barium palladium fluoride BaPdF6 (R-3m) / r²SCAN / formation energy -2.61 eV per atom
lithium uranium oxide Li4UO5 (I4/m) / r2SCAN+U / calculated energy gap 2.64 eV
RbKI2O6 (Pm) / HSE06 / calculated energy gap 3.83 eV
Na2Sr2Pd (I4/mmm) / r2SCAN, for the best-conducting or the mean polarisation / energy of the lowest-lying plasmon mode for the most conducting or the mean polarization 4.53 eV
potassium antimonide K5Sb4 (C2/m) / r2SCAN+rVV10 / cell volume per atom 38.8 Å^3/atom
LaC2 (Pa-3) / the learned potential PET-MAD, at its own relaxed structure and not DFT's / equilibrium volume predicted by a machine-learned interatomic potential 17.56 Å^3/atom / formation energy ΔEf with structures relaxed and evaluated by a machine-learned interatomic potential -0.096 eV per atom / MLIP energy above competing phases (MLIP-relaxed structures) 230 meV per atom; vs measured: LaC2 (I4/mmm): volume = 16.95 Å³/atom (diffraction), formation enthalpy = -17 kcal/mol (298 K)
nickel hafnium selenide NiHfSe2 (P3m1) / HSE06 / calculated smallest valence-to-conduction band separation at the same k-point 1.05 eV
ThGeTe (P4/nmm) / r2SCAN+rVV10 / formation energy -1.11 eV per atom
manganese chloride Mn3Cl8 (P2) / r2SCAN+rVV10, averaged at 300 K / average effective mass of holes 2.44 m₀
magnesium zinc silicide MgZnSi (P63mc) / r²SCAN / formation energy -0.06 eV per atom
strontium lutetium copper telluride SrLuCuTe3 (Cmcm) / an independent-particle absorption spectrum (r2SCAN+rVV10, shifted to HSE06's gap) / birefringence Δn at 589 nm 0.032 / real part of the complex refractive index at 589 nm 3.25 / calculated absorption onset offset E_onset − Eg 0.74 eV
lutetium gold nitride Lu2AuN2 (I4/mmm) / anisotropic Eliashberg theory in PBEsol / superconducting critical temperature Tc (anisotropic Migdal–Eliashberg) 0.0 K